1. ZrTi3O8 (space group Cmmm), -2.4% biaxial strain in the (010) plane: vdW-DF hole effective mass mh* harmonically averaged over directions 2.746 m₀
2. NbS₈W₃ (space group No. 44): r²SCAN+rVV10 (remark: doubtful: it includes the strain energy of another functional's geometry) E_f -1.02 eV per atom
3. NbO₄Si (space group No. 65): AM05 density of states within about 0.2 eV of the Fermi energy 0.205 states/eV per atom
4. Ni₃Pt (space group No. 10), P = 8 GPa: PBE volume per atom 12.0 A^3/atom
5. AlFeMnNi (space group No. 216): PBEsol Poisson's ratio νH in the Hill approximation 0.282, polycrystalline longitudinal sound velocity 6.896 km/s, aggregate shear-wave velocity VS 3.798 km/s, Debye temperature from elastic wave velocities 561.0 K
6. BF₄InTe (space group No. 216): SevenNet-l3i5 (machine-learned potential) frequency of the lowest Γ-point optical mode (negative values denote imaginary frequencies) -34.63 cm^-1
7. Br₂Mn, freestanding sheet, biaxial strain ε∥ = +0.5%: r²SCAN0 VBM depth below vacuum 8.08 eV
8. Hf₃N₆Nb₂Ti (space group No. 164): r²SCAN volume per atom 11.0 A^3/atom
9. open-framework Si (Si24) (space group No. 63), P = 4 GPa: HSE06@PBE theoretical lowest direct band-gap energy E_dir 1.050 eV [experiment: Si (Cmcm) at ambient pressure: smallest direct gap = 1.39 eV (powder, optical absorption edge)]
10. AlCuNiTi (space group No. 99): EAM (force field) (remark: doubtful: it relaxed to a cell whose proportions differ from the given one's by over 8%) volume per atom 14.4 A^3/atom
11. BaHfO₆SrZr (space group No. 216), +2% equibiaxial strain in (001), other strain components zero: PBE ΔE vs. the undeformed cell 12.73 meV/atom, mean in-plane normal stress in the tension-positive convention 6.932 GPa
12. CoAgCu (space group Imm2), at 6 GPa: PBEsol mean Fermi velocity ⟨vF⟩ 2.289 10⁵ m/s, electron spin polarization in an energy window around EF -75.94 %, largest on-site spin moment 1.531 μ_B
13. Mo3Nb3Al2C4 (space group P-3m1), -0.5% uniaxial strain along [11-20]: PBE volume per atom 12.9 A^3/atom
14. Ge₂SeTe (space group No. 123), P = 1 GPa: r²SCAN (remark: without LO-TO splitting) highest Γ-point phonon frequency 92 cm^-1
15. TiSnS3Se (space group P3m1): PET-OMAD-S+D3(BJ) (machine-learned potential) E_f -0.92 eV per atom
16. C₃Ge₂NbSi₄ (space group No. 156): r²SCAN density of states within about 0.2 eV of the Fermi energy 0.343 states/eV per atom
17. FeGa₃GeY (space group No. 107): PBE total magnetic moment per atom 0.00 μB per atom
18. InGa4AlAs6 (space group P3m1): PET-MAD-S 1.6 (machine-learned potential) E_f -0.43 eV per atom
19. S₃SeTe₂Zn₆ (space group No. 157): PET-OMAD-S (machine-learned potential) G_VRH 27.65 GPa, aggregate Young's modulus Y (VRH) 72.15 GPa, C11 102.3 GPa, C12 44.97 GPa, C13 35.07 GPa, C33 118.7 GPa
20. CGe₇ (space group No. 38): r²SCAN+D3(BJ) volume per atom 19.8 A^3/atom
21. AlB2N3 (space group Cmc21): GW (G0W0 from PBEsol) theoretical lowest direct band-gap energy E_dir 6.308 eV
22. Ba3Si4 (space group P42/mnm), +1.5% biaxial strain in the (110) plane: PBEsol volume per atom 30.3 A^3/atom
23. TaWCO (space group P3m1): PBEsol density of states within about 0.2 eV of the Fermi energy 0.773 states/eV per atom, mean Fermi velocity ⟨vF⟩ 2.115 10⁵ m/s
24. cubic BaO₃Sn (space group No. 221): SevenNet-l3i5 (machine-learned potential) E_f -2.18 eV per atom
25. ringwoodite (Mg₂O₄Si), -2.4% strain applied along the [110] axis: PBEsol frequency of the lowest Γ-point optical mode (negative values denote imaginary frequencies) 197.8 cm^-1, average electronic part of the relative permittivity 3.052, n∞ (orientational average) 1.747 [experiment: unstrained Mg2O4Si (forsterite): refractive index = 1.67 (at 589 nm, single value for birefringent crystal)]
26. H₈PbSn (space group No. 38): r²SCAN (remark: doubtful: it includes the strain energy of another functional's geometry) E_f 0.19 eV per atom
27. GaP, freestanding sheet: PBE VBM depth below vacuum 5.32 eV
28. Br₆K₂Se (space group No. 225), +0.5% (001) biaxial strain: GLLB-SC CBM effective mass 0.37 m₀
29. orthorhombic CW₂, +1.6% strain applied along the [001] axis: PBEsol volume per atom 12.4 A^3/atom
30. rock-salt AgCl (space group Fm-3m), +0.5% biaxial strain in the (001) plane: PBEsol+D3(BJ) hole effective mass mh* harmonically averaged over directions 0.632 m₀, ΔE vs. the undeformed cell 0.341 meV/atom, mean in-plane normal stress in the tension-positive convention 0.531 GPa
31. BrCl₄Na₅ (space group No. 166): PBE+D3(BJ) theoretical energy band gap 4.32 eV
32. HgMg₂STe₃Zn (space group No. 25), -0.5% (001) biaxial strain: PBEsol volume per atom 29.2 A^3/atom